We ran PET-OMat-S (machine-learned potential) on SrCoNO₂ (P4/mmm, No. 123) and found that its volume is 11.7 Å³ per atom.
When La₂CoTiO₆ (Fm3̄m, No. 225) is calculated with CHGNet 0.3.0 (machine-learned potential) (remark: not the ground state), the volume is 12.3 Å³ per atom.
We ran PBE+D3(BJ) on vanadyl arsenate (VAsO₅) (Pmn2₁, No. 31) ((001) biaxial strain, ε = -0.75%) and found that its volume is 13.0 Å³ per atom. Experiment gives unstrained VAsO5 (P21/c) a volume of 11.92 Å³/atom (298 K, diffraction).
We ran MACE-MPA-0 (machine-learned potential) on Mg₄PbSiO₈ (F4̄3m, No. 216) and found that its volume is 11.1 Å³ per atom.
We ran LDA on TaNbC₂ (R3̄m, No. 166) and found that its volume is 10.7 Å³ per atom.
When Ta2Co3Ga (P63/mmc) is calculated with GGA-PBE, the volume is 13.2 Å³ per atom.
When Ti2AlGaO6 (R3) (+3% biaxial strain in the (0001) plane) is calculated with GGA-PBEsol, the volume is 10.2 Å³ per atom.
We ran PET-OMat-S (machine-learned potential) on ScAl3N4 (Cm) (+1% biaxial strain in the (100) plane) and found that its volume is 11.7 Å³ per atom.
When Ge2Si3 (Cm) is calculated with PET-MAD-S 1.6 (machine-learned potential), the volume is 21.1 Å³ per atom.
We ran GGA-PBEsol on hexagonal molybdenum phosphide (under an applied pressure of 3 GPa) and found that its volume is 14.0 Å³ per atom. Measurements on MoP (P-6m2) at ambient pressure find a volume of 14.35 Å³/atom (diffraction).
When PbGeSSe (Pm, No. 6) is calculated with rev-vdW-DF2, the volume is 25.1 Å³ per atom.
We ran rigid-ion Morse (force field) on Ba2TiSnO6 (P4/mmm) (+1.6% biaxial strain in the (100) plane) and found that its volume is 13.7 Å³ per atom.
We ran LAK on B2 PdCu (Pm3̄m, No. 221) and found that its volume is 14.3 Å³ per atom. In experiments on it, the volume is 13.34 Å³/atom (diffraction).
We ran PBE+D3(BJ) on RePtS₄ (P2/m, No. 10) and found that its volume is 17.4 Å³ per atom.
We ran LDA on Ag₆AlSn (Pmm2, No. 25) and found that its volume is 16.6 Å³ per atom.
When platinum disulfide (PtS₂) (P3̄m1, No. 164) is calculated with MACE-MPA-0+D3(BJ) (machine-learned potential) (remark: doubtful: it relaxed to a cell whose proportions differ from the given one's by over 8%), the volume is 18.3 Å³ per atom. As measured, it has a volume of 18.26 Å³/atom (diffraction).
When Cu₂Al₃ (P3̄m1, No. 164) ((0001) biaxial strain, ε = +1.6%) is calculated with EAM (force field), the volume is 16.2 Å³ per atom.
When Cu2Pt (R32) is calculated with vdW-DF, the volume is 14.2 Å³ per atom.
We ran GGA-PBEsol on Ta₃NbC₄ (Cmmm, No. 65) ((001) biaxial strain, ε = +2%) and found that its volume is 11.3 Å³ per atom.
We ran PET-OMat-S (machine-learned potential) on La₅Pb₃Br (P6₃/mcm, No. 193) and found that its volume is 32.6 Å³ per atom.
We ran PET-OMAD-S (machine-learned potential) on Ge3Si3N8 (C2) and found that its volume is 10.4 Å³ per atom.
We ran LDA on SrCaZr₂O₆ (Imm2, No. 44) and found that its volume is 13.0 Å³ per atom.
We ran GGA-PBEsol on rock-salt titanium nitride and found that its volume is 9.3 Å³ per atom. Experimentally, it has a volume of 9.51 Å³/atom (diffraction).
When TaNbO₅ (I4mm, No. 107) is calculated with PET-MAD-S 1.6 (machine-learned potential), the volume is 18.8 Å³ per atom.
We ran WC on Al₄PAs₃ (I4̄2m, No. 121) and found that its volume is 22.3 Å³ per atom.
When HfTa (P3̄m1, No. 164) is calculated with PET-OMat-S (machine-learned potential), the volume is 20.3 Å³ per atom.
When CsKAgInCl₆ (I4̄m2, No. 119) is calculated with GGA-PBEsol, the volume is 27.5 Å³ per atom.
When InGa3Te4 (P3m1) is calculated with PBE+D3(BJ), the volume is 31.1 Å³ per atom.
We ran GFN1-xTB (tight binding) on WSSe (P6̄m2, No. 187) (ordered P6̄m2 structure with 35% unlike-atom pairs) and found that its volume is 17.8 Å³ per atom.
When rutile manganese dioxide ((001) biaxial strain, ε = -1%) is calculated with GGA-PBEsol, the volume is 8.9 Å³ per atom. In the lab, unstrained MnO2 (P42/mnm) shows a volume of 9.25 Å³/atom (diffraction).
When Co3Ni4Ag (P2/m) is calculated with EAM (force field), the volume is 11.9 Å³ per atom.
When cesium hexafluorotitanate (Cs₂TiF₆) (P3̄m1, No. 164) ((0001) biaxial strain, ε = -1.5%) is calculated with PET-OMat-S+D3(BJ) (machine-learned potential), the volume is 18.5 Å³ per atom. Measurements on unstrained Cs2TiF6 (P-3m1) find a volume of 18.59 Å³/atom (295 K, diffraction).